First-principles data

Within GGA-PBEsol, AlB2-type YSi2 (+2% strain along the [0001] axis, no transverse cell relaxation) is found to have a DOS within ~0.2 eV of E_F of 0.579 states/eV per atom, an average Fermi velocity of 7.012 10⁵ m/s, a strain energy per atom of 3.031 meV/atom and a longitudinal stress in uniaxial tension (+) or compression (−) of 2.596 GPa.
Experiment gives BaZn2As2 (tetragonal ThCr2Si2-type (beta), I4/mmm) a band gap of 0.23 eV (ceramic, four-probe dc conductivity). Within BEEF-vdW, BaZn2As2 (space group P-3m1) (remark: doubtful: the gap is so narrow that the bands may be crossed or inverted) is found to have a calculated electronic band gap of 0.08 eV.
Within DFT-LDA, ordered Sn0.5Si1.5O3 (space group R3) is found to have a m_e* of 1.28 m_e.
Within r²SCAN, USiS (space group P4/nmm) (remark: doubtful) is found to have an E_f of -1.17 eV atom⁻¹.